DFT-PBE run on Pt3SSe5, 2D form finished: calculated direct band gap = 1.477 eV
HSE06@PBE run on SrPbF4 (P4/nmm, No. 129) finished: calculated direct band gap = 5.415 eV
PBE0 run on CaTiO3 (P4mm) finished: calculated direct band gap = 5.256 eV; vs lab value: CaTiO3 (orthorhombic perovskite, Pnma): smallest direct gap = 3.5 eV (Gamma-Gamma, approximate)
GW (G₀W₀@PBE) run on Al2PSb (R3m), at 8 GPa finished: calculated direct band gap = 1.502 eV
HSE06@PBE run on CuPt-type In0.5Ga0.5P, (10-10)-plane biaxial strain: -2.4% finished: calculated direct band gap = 1.244 eV; vs lab value: unstrained In0.5Ga0.5P (CuPt-ordered, R3m): band gap = 1.85 eV (298 K, ordered alloy, smallest gap observed)
optB88-vdW run on PbTiO3 (Amm2, No. 38), (100)-plane biaxial strain: -2% finished: calculated direct band gap = 2.417 eV
HSE06@PBE run on Al2CS (R3m, No. 160), uniaxially strained by +0.5% along [1-100] finished: calculated direct band gap = 2.752 eV
DFT-PBEsol run on Li2SnN2 (P-3m1, No. 164), uniaxially strained by +0.5% along [0001] finished: calculated direct band gap = 2.251 eV
HSEsol run on ordered Sn0.125Si0.875C (R3m, No. 160), uniaxially strained by +2% along [11-20] finished: calculated direct band gap = 2.957 eV
HSE03 run on Zn5C2Te (P-62m, No. 189), (0001)-plane biaxial strain: -3% finished: calculated direct band gap = 1.052 eV
DFT-PBE run on SiO2 (P6_222, No. 180) finished: calculated direct band gap = 5.838 eV; vs lab value: SiO2 (P42/mnm): optical gap = 8.75 eV (single crystal, 290 K, optical absorption threshold)
DFT-PBEsol run on ordered Hf0.25Ti0.75O2 (Immm, No. 71), uniaxially strained by +1.5% along [010] finished: calculated direct band gap = 2.043 eV
PBE0 run on Cu2ZnTiS4 (I-4, No. 82) finished: calculated direct band gap = 2.934 eV
HSE06@PBE run on tetragonal ZrO2, +3% uniaxial deformation along [001], cell otherwise fixed finished: calculated direct band gap = 6.233 eV; vs lab value: ZrO2 (tetragonal, P42/nmc): smallest direct gap = 5.87 eV (film, nanostructure, 5 nm layers in Al2O3 nanolaminate, Al2O3 absorption subtracted, optical transmission and reflection)
PBE0@PBE run on ordered Ge0.1875Si0.8125 (Cm, No. 8), uniaxially strained by +1% along [100] finished: calculated direct band gap = 1.773 eV
DFT-r2SCAN run on Ga5N2As3 (C2, No. 5) finished: calculated direct band gap = 0.691 eV
LDA (VWN) run on ZrSSe (P3m1) finished: calculated direct band gap = 1.118 eV
DFT (LDA) run on GaAl2AsSb2 (P3m1, No. 156) finished: calculated direct band gap = 0.477 eV
PBE0 run on CsRbTiF6 (P3m1, No. 156) finished: calculated direct band gap = 7.925 eV
HSE06@PBE run on AgInCl4 (C2/m, No. 12) finished: calculated direct band gap = 3.366 eV
DFT-PBEsol run on Cd2ZnSSe2 (Cm), +2% biaxial strain in the (100) plane finished: calculated direct band gap = 0.624 eV
DFT-HSE06 run on vacancy-ordered double perovskite Cs2PdI6 finished: calculated direct band gap = 0.527 eV
DFT-HSE06 run on InP (P6_3mc, No. 186), at the lattice parameters of InAs finished: calculated direct band gap = 0.741 eV; vs lab value: InP (P63mc): band gap = 1.42 eV (nanostructure, 300 K, photoluminescence)
DFT-r2SCAN run on ScGaO3 (P63/mmc), -1% uniaxial strain along [0001] finished: calculated direct band gap = 3.725 eV